Compound & Space group & Functional & Remark & Result & experiment \\
\hline
YOsH$_{6}$ (yttrium osmium hydride) & No. 119 & r2SCAN & the magnetic order is undecided & total magnetic moment per atom 0.12 μ_B/atom & - \\
NaScTi$_{2}$O$_{6}$ (sodium scandium titanium oxide) & No. 26 & HSE06 & - & average volume per atom 10.4 A^3/atom & - \\
Zn$_{2}$Te (zinc telluride) & No. 225 & r²SCAN+rVV10 & - & total magnetic moment per atom 0.00 μ_B/atom & - \\
MnP-type RhSb & - & PBEsol & - & 300 K nanowire resistivity for a square cross section 8 nm on a side 43.5 uOhm cm & - \\
RhZnSb (rhodium zinc antimonide) & No. 216 & PBEsol with the coupling to phonons & - & Sommerfeld coefficient 7.30 mJ/(mol K²) & - \\
KI$_{3}$O$_{8}$ & No. 113 & r2SCAN & without LO-TO splitting & highest optical phonon frequency at Γ 849 1/cm & - \\
CsTaTe3 & C2221 & r²SCAN+rVV10, for its lowest face & - & specific surface energy 0.22 J m-2; workfunction ϕ 3.88 eV & - \\
Mn3WO6 & R3 & r²SCAN+U & - & average volume per atom 11.5 A^3/atom & Mn3WO6 (R-3): volume 11.96 Å³/atom (diffraction) \\
SrMg$_{2}$P$_{2}$ (strontium magnesium phosphide) & No. 164 & r2SCAN & - & CBM effective mass 0.41 m0 & - \\
AgAsS$_{2}$ & No. 36 & r²SCAN+rVV10 & - & average volume per atom 21.6 A^3/atom & AgAsS2 (R-3): volume 21.44 Å³/atom (diffraction) \\
Li4LaBi3 & P4/mmm & PBE & - & total magnetic moment per atom 0.00 μ_B/atom & - \\
CaSeO2 & P1 & optB86b-vdW & - & average volume per atom 16.2 A^3/atom & - \\
CaYB$_{8}$ (calcium yttrium boride) & No. 47 & r2SCAN & - & total magnetic moment per atom 0.00 μ_B/atom & - \\
Rb2MoO3(SeO3) & Pnma & r2SCAN & without LO-TO splitting & highest optical phonon frequency at Γ 949 1/cm & - \\
Li-Pt-Sn compound LiPt$_{3}$Sn$_{2}$ & No. 191 & r2SCAN & - & electron-phonon resistivity at 300 K along the direction of highest conductivity 3.94 uOhm cm; maximum-to-minimum directional resistivity ratio 7.00; r2SCAN electron-phonon resistivity at 77 K in the Ziman approximation 1.86 uOhm cm; temperature coefficient of resistivity (TCR) due to electron-phonon scattering at 300 K, calculated with r2SCAN 0.35 % per K; Drude momentum relaxation time at T = 300 K calculated with r²SCAN 16.7 fs; r2SCAN plasma frequency 5.65 eV & - \\
V$_{2}$O$_{5}$ (vanadium oxide) & No. 15 & r²SCAN, of the electrons alone, at long wavelengths & - & linear birefringence 0.592; optical index n 2.811 & V2O5 (Pmmn): refractive index 2.42 \\